monoclinic Al2 Li1 Na1 O4 in Pc, no. 7, (100) plane strained biaxially by -1% | MACE-MPA-0 (machine-learned potential) | volume 11.7 Å³ per atom
WPtS2Se2 in Imm2 | DFT (PBE) | volume 22.2 Å³ per atom
InGa5N3Sb3 in Cm | DFT (PBEsol) | volume 19.6 Å³ per atom
trigonal Gd1 O3 Sc1 in P3m1, no. 156 | MACE-MPA-0 (machine-learned potential) | volume 13.0 Å³ per atom [lab value: Gd1 O3 Sc1 (Pnma): volume 12.47 Å³/atom (diffraction)]
hcp Pd in P63/mmc | CHGNet 0.3.0 (machine-learned potential) | volume 15.4 Å³ per atom [lab value: Pd (Fm-3m): volume 14.71 Å³/atom (diffraction)]
hcp Au in P6₃/mmc, no. 194 | r2SCAN meta-GGA | volume 17.6 Å³ per atom [lab value: volume 17.77 Å³/atom (diffraction)]
trigonal C2 Ge5 Pb1 in P3m1, no. 156, pressure: 1.5 GPa | rev-vdW-DF2 | volume 18.5 Å³ per atom
W4SeTe7 in Pm, +3% biaxial strain in the (001) plane | PBE+D3(BJ) | volume 24.8 Å³ per atom
chalcopyrite CuBS₂ | DFT (PBEsol) | volume 13.8 Å³ per atom
triclinic ordered In₀.₅Ga₀.₅Sb in P1, no. 1, Cm-ordered, unlike-pair fraction 58% | PET-MAD-S 1.6+D3(BJ) (machine-learned potential) | volume 31.4 Å³ per atom
rutile TiO₂ in P4₂/mnm, no. 136, (001) plane strained biaxially by -3% | r2SCAN meta-GGA | volume 10.0 Å³ per atom [lab value: unstrained TiO2 (P42/mnm): volume 10.41 Å³/atom (diffraction)]
V6GeSi in Pm-3 | DFT (PBEsol) | volume 12.9 Å³ per atom